Calculated properties

With PBEsol, we obtain for LaLuNiCu (Amm2, No. 38) a density of states within about 0.2 eV of the Fermi level of 0.773 states/eV per atom, a mean Fermi velocity of 3.260 10⁵ m/s, a shear modulus (Hill average) of 22.90 GPa, a Young's modulus (Hill average) of 61.81 GPa, a Drude plasma energy (mean over directions) of 3.869 eV and a resistivity times mean free path, ρλ (mean over directions) of 12.76 10⁻¹⁶ Ω m².
Calculations on CaIrB (P6̄m2, No. 187) with N12 yield a theoretical band gap of 0.00 eV.
With optB88-vdW, we obtain for SrAg₂Se₂ (P3̄m1, No. 164) (remark: without LO-TO splitting) a highest zone-center phonon frequency of 162 cm-1.
Calculations on ZrTa₃Zn₂ (Fmm2, No. 42) with PBEsol (remark: without LO-TO splitting) yield a highest zone-center phonon frequency of 284 cm-1.
Calculations on AlGeS (R3̄m, No. 166) with r2SCAN0 yield a theoretical band gap of 1.86 eV.
Calculations on ordered Si₀.₃Ge₀.₇ (R3m, No. 160) (+2% biaxial strain in the (0001) plane, other dimensions held) with GFN1-xTB (tight binding) yield an energy relative to the unstrained cell of 9.604 meV/atom and a mean in-plane stress, positive in tension of 3.061 GPa.
With PBEsol, we obtain for LiTi₂C (Cm, No. 8) a theoretical band gap of 0.00 eV.
Calculations on TiVAl₆ (P4/mmm, No. 123) with PET-MAD-S 1.6 (machine-learned potential) yield a formation energy of -0.38 eV/atom.
With rev-vdW-DF2, we obtain for Ti₆BP₂ (P6̄2m, No. 189) a formation energy of -0.98 eV/atom.
With LDA, we obtain for Li₂SnF₆ (lithium hexafluorostannate) (P3̄1m, No. 162) a theoretical band gap of 5.23 eV.
With PBEsol, we obtain for wurtzite ZnTe (P63mc) (+2% biaxial strain in the (11-20) plane) a lowest optical phonon at the zone centre (negative if imaginary) of 41.59 cm⁻¹.
With r²SCAN, we obtain for rhombohedral LAO (R3̄c, No. 167) (+0.75% shear strain between [1-100] and [11-20]) a mean electronic relative permittivity of 4.397 and a long-wavelength refractive index (mean over directions) of 2.097. Measurements on unstrained LaAlO3 (R-3c) find a refractive index of 2 (at 1240 nm, spectroscopic ellipsometry). Measurements on unstrained LaAlO3 (perovskite, R-3c) find an electronic permittivity of 4.51 (single crystal, FTIR reflectivity with factorized TO-LO fit).
Calculations on V₂CAl (R3̄m, No. 166) with optB86b-vdW yield a formation energy of -0.48 eV/atom. Experimentally, V2CAl (P63/mmc) has a formation enthalpy of -188.3 kJ/mol (298 K, from measured equilibrium temperature).
Calculations on VMoF₆ (R3̄, No. 148) (+2.25% uniaxial strain along [11-20]) with LDA+U yield a net magnetic moment of 0.62 μB/atom.
With PBEsol, we obtain for MgZn₅S₃Te₃ (P3m1, No. 156) (remark: without LO-TO splitting) a highest zone-center phonon frequency of 379 cm-1.
With PBEsol, we obtain for Ca₂AuN (R3̄m, No. 166) (remark: doubtful) a mean electronic relative permittivity of 13.65 and a long-wavelength refractive index (mean over directions) of 3.694.